First-principles data

ζ-FeZn13
functional: PET-OMat-S (machine-learned potential)
volume: 14.7 Å^3/atom
observed: volume 14.66 Å³/atom (293 K, diffraction)